Simulation summary

GFN1-xTB (tight binding) run on GaInN2 [P3m1, No. 156] finished: lowest optical phonon at the zone centre (negative if imaginary) = 78.79 cm⁻¹
PET-OMat-S (machine-learned potential) run on AlInSc3N5 [Imm2, No. 44], +0.75% biaxial strain in the (001) plane finished: energy relative to the unstrained cell = 1.737 meV/atom, mean in-plane stress, positive in tension = 3.212 GPa
PBE+U run on Hf2LaNaO6 [P4/mmm, No. 123], on the lattice of NaLaTi2O6 finished: mean electron mass = 0.55 m_e
HSE06@PBE run on Ga2TeSe, sheet, +2% uniaxial strain along a shortest lattice vector, other dimensions held (remark: doubtful) finished: ionization energy = 6.03 eV
HSE03 run on Ti3Sr2BaO9 [P4/mmm, No. 123], +1.6% biaxial strain in the (001) plane finished: calculated smallest direct gap = 3.121 eV
PW91 run on NaLiGe2 [C2] finished: density of states within about 0.4 eV of the Fermi level = 0.323 states/eV per atom
PBE+D3(BJ) run on MoHfS3Te [P3m1, No. 156] finished: density of states within about 0.2 eV of the Fermi level = 0.572 states/eV per atom
PBE run on WRuP2Br2 [P-6m2] (remark: doubtful: it includes the strain energy of another functional's geometry) finished: energy of formation = 0.27 eV/atom
PBEsol run on CoNi3Si4 [R3] finished: energy of formation = -0.57 eV/atom
PBEsol run on Ti2ZrBa3O9 [P4mm, No. 99] finished: volume = 13.4 Å³/atom
PBEsol run on tetragonal potassium metaniobate finished: calculated band gap = 1.56 eV
PBEsol run on AgCuCl2 [R-3m] finished: volume = 17.7 Å³/atom
PBEsol run on silicon(IV) oxide [P3221, No. 154], at 9 GPa finished: enthalpy relative to the P3121 structure = 0.000 meV/atom
PBE run on W3VSi8 [C2/m] finished: density of states within about 0.4 eV of the Fermi level = 0.244 states/eV per atom
PBE run on Al2In2BAs5 [Cm, No. 8], -1% biaxial strain in the (001) plane finished: calculated smallest direct gap = 0.417 eV
r²SCAN run on NiMn4O5 [Amm2, No. 38] finished: net moment = 0.30 μB/atom
r²SCAN run on Al2InP3 [Pmm2, No. 25], +1% uniaxial strain along [010] finished: lattice constant a = 3.963 Å, lattice constant b = 12.03 Å, lattice constant c = 5.579 Å, density = 3.267 g/cm³, mean distance to the nearest neighbour = 2.402 Å, shortest distance from P to its first shell of neighbours = 2.367 Å
PBE run on Co2SiO4 [Fd-3m], +1% biaxial strain in the (001) plane, other dimensions held finished: calculated band gap = 0.00 eV
rev-vdW-DF2 run on MgSiPAs [R3m, No. 160] finished: density of states within about 0.2 eV of the Fermi level = 0.350 states/eV per atom, mean Fermi velocity = 3.150 10⁵ m/s
PBEsol run on silver chromium disulfide [R3m, No. 160], +1.5% uniaxial strain along [1-100] finished: lattice constant c = 19.90 Å, density = 5.302 g/cm³, mean distance to the nearest neighbour = 2.376 Å, shortest distance from S to its first shell of neighbours = 2.356 Å, longest distance from S to its first shell of neighbours = 2.649 Å, mean transverse strain = -0.405 %; vs experiment: unstrained AgCrS2 (rhombohedral, R3m): a = 3.498, c = 20.537 Å (300 K, hexagonal setting, neutron powder diffraction)
SevenNet-l3i5 (machine-learned potential) run on magnesium metastannate [R32, No. 155], on the lattice of CdSnO3 finished: shear modulus (Hill average) = 43.00 GPa, Young's modulus (Hill average) = 107.8 GPa, elastic constant C11 = 146.8 GPa, elastic constant C12 = 50.45 GPa, elastic constant C13 = 23.11 GPa, elastic constant C33 = 169.6 GPa
PBEsol run on TaScO2 [Pnnm, No. 58], +1% biaxial strain in the (100) plane, other dimensions held finished: density of states within about 0.2 eV of the Fermi level = 0.304 states/eV per atom, energy relative to the unstrained cell = 3.354 meV/atom, mean in-plane stress, positive in tension = 5.685 GPa
HSE06@PBE run on Sn3GeO4 [Cm, No. 8] finished: calculated band gap = 2.18 eV
PET-OMAD-S (machine-learned potential) run on lithium aluminium oxide [P63/mmc, No. 194] finished: volume = 9.8 Å³/atom; vs experiment: LiAlO2 (P41212): volume 10.43 Å³/atom (345 K, diffraction)
r²SCAN run on Sn2CuAu [P3m1, No. 156], -2% uniaxial strain along [0001] (remark: doubtful) finished: energy relative to the unstrained cell = 4.277 meV/atom
r²SCAN run on Pd2Ru3Ge2Si3 [Cmmm, No. 65], at 3 GPa finished: volume = 13.3 Å³/atom
PBEsol run on ThGa2 [P6/mmm] finished: density of states within about 0.2 eV of the Fermi level = 0.241 states/eV per atom, mean Fermi velocity = 4.518 10⁵ m/s
PBE+D3 run on aluminium trichloride [C2/m, No. 12] finished: mean electron mass = 1.29 m_e
LDA run on CdP4 [P41212] finished: hole mass (harmonic mean over directions) = 1.058 m_e
PBE run on GaInCu2O4 [C2/m, No. 12] finished: energy of formation = -1.16 eV/atom
r²SCAN run on Bi2RuFeO6 [R3], +1.2% uniaxial strain along [0001] finished: net moment = 0.49 μB/atom
B3LYP run on MoTiCaO6 [P312, No. 149] finished: calculated band gap = 4.32 eV